compound  symmetry  case  functional  remark  result  observed
HfCl2Br2  P2/c  Se substituting for Br, 1 in 12  PBE0  doubtful  theoretical maximum gap around the Fermi energy 2.407 eV  -
LiInSi2O6  C2/c  Pb substituting for In, 1 in 4  r2SCAN  -  total spin moment m_s of the cell 1 Bohr magnetons; largest local magnetic moment (spin contribution) 0.202 Bohr magnetons  -
tetragonal SrFeRhAs2  I-4m2  (100) face, thickness t = 7.9 Å  r2SCAN  -  γ_surf 0.75 J m⁻²  -
trigonal W2V2S5Te3  P3m1  substitutional Sb on the W site (next to 6 Te), 1-in-6 replacement  r2SCAN+D3(BJ)  -  DOS within ~0.4 eV of E_F 0.386 states/eV per atom; spin polarisation near the Fermi level -5.91 %; total spin moment m_s of the cell 5.848 Bohr magnetons; largest local magnetic moment (spin contribution) 1.110 Bohr magnetons  -
güggenite (MgCu2O3)  -  (010) face, thickness t = 14.0 Å  r2SCAN  -  theoretical electronic band gap 0.00 eV  bulk MgCu2O3 (Pmmn): band gap 1.0 eV
rhombohedral Tl2MnSnCl6  R-3  (11-20) face, thickness t = 7.4 Å  r2SCAN+rVV10  not the ground state  magnetic moment 0.50 μB per atom  -
monoclinic TaNb2Mo4W4  C2/m  -  PBEsol  -  V/N 16.0 Å3/atom  -
tetragonal Mg4RhNi  P4/mmm  -  LDA  -  DOS within ~0.4 eV of E_F 0.413 states/eV per atom  -
rhombohedral Ba2ScBiO6  R-3  neutral O vacancy, 30-atom host supercell, chemical potentials taken from the elemental phases  PBEsol  -  formation enthalpy 2.17 eV  -
tetragonal VTe4  P4/nbm  -  r2SCAN  -  DOS within ~0.2 eV of E_F 0.162 states/eV per atom; spin polarisation near the Fermi level 34.28 %; largest local magnetic moment (spin contribution) 1.791 Bohr magnetons  -
monoclinic Cr2Rh3Pt4  C2/m  -  PBEsol  not the ground state  DOS within ~0.2 eV of E_F 1.207 states/eV per atom; spin polarisation near the Fermi level 14.13 %; largest local magnetic moment (spin contribution) 1.785 Bohr magnetons  -
PdAuO2  P63/mmc  neutral Pd-on-Au antisite, 32-atom cell  HISS  doubtful: the cells may be in different spin or electronic states, so their differences needn't come from the stated change  DOS within ~0.4 eV of E_F 0.379 states/eV per atom  -
Ca2PtNiN  P4/mmm  -  r2SCAN  -  DOS within ~0.4 eV of E_F 0.361 states/eV per atom  -
tetragonal Zr3Te  P4/mmm  (110) face, thickness t = 10.5 Å  HISS  -  work function Φ 3.75 eV  -
tetragonal LaScPd2  P4/mmm  (110) face, thickness t = 7.2 Å  LDA  -  work function Φ 3.28 eV  -
orthorhombic La4PdAg3  Pmm2  neutral La vacancy (next to 6 Ag and 1 Pd), 32-atom host supercell  PBEsol  -  DOS within ~0.4 eV of E_F 0.967 states/eV per atom  -
monoclinic AgCu4F8  C2/m  neutral Cu vacancy (site 1 of 2), 26-atom host supercell, chemical potentials taken from the elemental phases  r2SCAN  doubtful  formation enthalpy 0.52 eV  -
orthorhombic Sr3SiO  Imma  -  PBEsol  -  V/N 25.0 Å3/atom  Sr3SiO (Pnma): volume 25.54 Å³/atom (diffraction)
Cu2ZnSnS4  I-4  Co substituting for Zn, 1 in 4  HSE06  doubtful: it includes the strain energy of another functional's geometry  substitution energy -0.02 eV  -
kesterite Cu2ZnSnSe4  I-4  -  LAK  -  theoretical E_gap (HOMO-LUMO) 0.377 eV  -
ZrTa2N4  Cmcm  -  HSE06  -  DOS within ~0.4 eV of E_F 0.310 states/eV per atom  -
tetragonal cesium silver bismuth chloride (Cs2AgBiCl6)  I4/m  -  PBEsol  -  lowest zone-center optical phonon frequency (negative if imaginary) 15.36 1/cm  -
tetragonal Zr4AlAs  P4/mcc  (101) face, thickness t = 8.4 Å  r2SCAN  -  work function Φ 3.53 eV  -
orthorhombic IrIn3  Cmcm  substitutional Hg on the In site (3-fold site), 1-in-18 replacement  LDA  -  DOS within ~0.4 eV of E_F 0.394 states/eV per atom  -